| Compound | Space group | Case | Functional | Remark | Atomic volume [Å^3/atom] | experimental value |
|---|---|---|---|---|---|---|
| ordered Ge0.75Si0.25C | P-6m2, #187 | -1% uniaxial strain parallel to [11-20] | rev-vdW-DF2 | - | 15.1 | - |
| CuZnGaSe3 | Cm | - | PBEsol | - | 21.9 | - |
| Pb6CdSTe6 | R3m, #160 | (0001)-plane biaxial strain: -1% | PBEsol | - | 31.0 | - |
| V2ZnO | Cmcm, #63 | - | PBEsol | - | 10.9 | - |
| orpiment (diarsenic trisulfide) | - | (010)-plane biaxial strain: -1% | rev-vdW-DF2 | - | 22.3 | unstrained As2S3 (P21/c): volume 23.38 Å³/atom (diffraction) |
| CS2 (carbon disulphide) | P42/mnm, #136 | 4 GPa | rVV10 | - | 20.2 | - |
| NpGa3 | Pm-3m | - | PBEsol | - | 18.3 | - |
| InSeI (indium selenide iodide) | P3m1, #156 | - | optB88-vdW | - | 31.8 | InSeI (I41/a): volume 36.45 Å³/atom (diffraction) |
| Zn5CdSnO8 | Immm, #71 | - | PBEsol | - | 11.2 | - |
| Co7Al | Fm-3m, #225 | - | PET-OMat-S (machine-learned potential) | - | 11.1 | - |
| MgBeZn2Se4 | Ama2, #40 | - | PBEsol | - | 21.8 | - |
| CsHg2AlTe4 | I222 | - | TM | - | 37.5 | - |
| SrLaInO4 | I4mm, #107 | - | TPSS | - | 15.5 | - |
| AlNi | C2/m, #12 | - | r2SCAN | - | 12.6 | AlNi (Pm-3m): volume 11.96 Å³/atom (diffraction) |
| DyGaH4F2 | I4/mmm, #139 | - | PBEsol | - | 15.1 | - |
| ZrVMo2N4 | P2/m, #10 | P2/m-ordered, unlike-pair fraction 44% | r2SCAN+rVV10 | - | 10.2 | - |
| IF5 (iodine(V) fluoride) | Cmc21, #36 | - | PET-OMAD-S+D3(BJ) (machine-learned potential) | - | 16.8 | IF5 (C2/c): volume 15.91 Å³/atom (diffraction) |
| Pb7Bi2 | P-31m, #162 | (0001)-plane biaxial strain: -2.4% | r2SCAN | - | 30.6 | - |
| SnGeC4 | P3m1 | - | PET-OMAD-S (machine-learned potential) | - | 10.9 | - |
| NbN | Fm-3m | - | MACE-MPA-0 (machine-learned potential) | - | 11.0 | volume 10.47 Å³/atom (diffraction) |
| In7GaSe4S4 | P3m1 | -1.5% uniaxial strain along [0001] | r2SCAN+D3(BJ) | - | 27.1 | - |
| ordered Fe3Ga0.5In0.5 | P4/mmm, #123 | - | HSE06 | doubtful: it relaxed to a cell whose proportions differ from the given one's by over 8% | 13.8 | - |
| MnFePtNi | Pmmm | -0.75% biaxial strain in the (001) plane | PBEsol | - | 12.2 | - |
| CdTiSeO6 | P-31c, #163 | - | PET-MAD-S 1.6 (machine-learned potential) | - | 11.4 | - |